DFT results

Within GGA-PBEsol, CuAgIn12Bi2 in I4/mmm is found to have a N(E) within ~0.4 eV of EF of 0.419 states/eV per atom and a max. Γ phonon freq. (computed cell) of 136.1 cm^-1.

Within GGA-PBEsol, In incorporated on the Sn sublattice in MgCu₂SnTe₄ in No. 121 (substitution level 1/4) is found to have a calculated HOMO-LUMO gap of 0.000 eV.

the Co₅NiGa₆ (010) surface in No. 65 (6.0 Å thick film) was studied in GGA-PBEsol, where its mean nearest-neighbour (NN) spacing equals 2.424 Å, its film thickness measured between the outermost atomic centers equals 4.348 Å and its minimum nearest-neighbour distance equals 2.374 Å.

the Ag₂ClBr (100) surface in No. 42 (5.6 Å thick film) was studied in GGA-PBEsol, where its surface energy σ equals 0.14 J/m^2.

Within HSE, the Ca₄SnP (101) surface in No. 123 (12.3 Å thick film) is found to have a N(E) within ~0.2 eV of EF of 0.459 states/eV per atom.

Within GGA-PBEsol, ZnPbS2 in P4/mmm is found to have a N(E) within ~0.4 eV of EF of 0.203 states/eV per atom and an energy of mixing ΔE_mix (reference states: PbS and ZnS, both in space group Fm3̄m) of 206.2 meV per atom.

Within r²SCAN, the Sc₃Ir₂In₃ (101̄0) surface in No. 189 (12.8 Å thick film) is found to have a surface energy σ of 1.61 J/m^2.

RbSnTe₂S in No. 2 was studied in r²SCAN, where its electron effective mass equals 0.49 mₑ.

Within r²SCAN+SOC, the (10-11) surface of Nb6Ru7 in R-3m (8.7 Å film) is found to have a work function φ of 4.02 eV.

Within HSE, neutral Al on the Ca site (next to 12 Al, 1 Ca and 3 Y) in Ca₃YAl₈ in No. 156 (36-atom simulation cell, with respect to the elemental phases) (remark: doubtful: it includes the strain energy of another functional's geometry) is found to have an E_f of 1.35 eV.

Mo₃S₃Br in No. 148 was studied in GGA-PBEsol, where its N(E) within ~0.4 eV of EF equals 0.472 states/eV per atom.

Se incorporated on the vanadium sublattice in scheelite-type scandium vanadate in No. 88 (substitution level 1/8) was studied in HSE (remark: doubtful), where its calculated largest energy gap near the Fermi level equals 1.870 eV. Experiment gives undoped ScVO4 (I41/amd) an optical gap of 3.49 eV (77 K, lowest band of the luminescence excitation spectrum).

Within SevenNet-0 (machine-learned potential), Pb4SeTe3 in Cmmm is found to have a compression modulus of 38 GPa.

Within HSE, the (100) surface of CeRuSi3 in I4mm (4.1 Å film) is found to have a calculated E_gap of 0.00 eV. Experiment gives bulk CeRuSi3 (I4mm) a band gap of 0 eV (a metal, no gap).

Within r²SCAN, Ga incorporated on the Al sublattice in Pd₂CuAl₄ in No. 123 (substitution level 1/16) is found to have a N(E) within ~0.4 eV of EF of 0.285 states/eV per atom.

Mg₅Pd₆Sn in No. 10 was studied in r²SCAN, where its N(E) within ~0.4 eV of EF equals 0.364 states/eV per atom.

Within r²SCAN, BaH2O7Cl2 in C2/c is found to have an E_f of -0.92 eV atom⁻¹. As measured, it has a formation enthalpy of -1066.5 kJ/mol (298 K).

A neutral Sn-on-Nb antisite (site 2 of 2) in SnZrNb2S8 in P2/m (24-atom cell) was studied in HSE06+D3(BJ), where its N(E) within ~0.4 eV of EF equals 0.300 states/eV per atom.

Within HISS+SOC, Hg incorporated on the Zn sublattice in Ca₅Zn₂Al in No. 69 (substitution level 1/8) is found to have a N(E) within ~0.4 eV of EF of 0.547 states/eV per atom.

Within revTPSS, SrPd₃Cu₂ in No. 191 is found to have a N(E) within ~0.4 eV of EF of 0.527 states/eV per atom.

Within HSE, the Pb₂PdCl₆ (001) surface in No. 14 (16.1 Å thick film) is found to have a mean nearest-neighbour (NN) spacing of 2.497 Å, a film thickness measured between the outermost atomic centers of 14.71 Å and a minimum nearest-neighbour distance of 2.297 Å.

Ga incorporated on the Al sublattice in tau-manganese aluminum in No. 123 (substitution level 1/16) was studied in HSE, where its N(E) within ~0.4 eV of EF equals 0.397 states/eV per atom, its spin polarization P close to the Fermi level equals -38.13 %, its net magnetic moment of the simulation cell (spin only) equals 58.53 μB and its largest local spin magnetic moment μ_spin equals 3.949 μB.

Within r²SCAN, the Sr₂GeNAs (010) surface in No. 11 (7.9 Å thick film) is found to have a calculated smallest direct gap of 0.678 eV.

Within HSE, the Ga₃PAs₂ (110) surface in No. 20 (10.6 Å thick film) is found to have an ionization energy of 5.28 eV.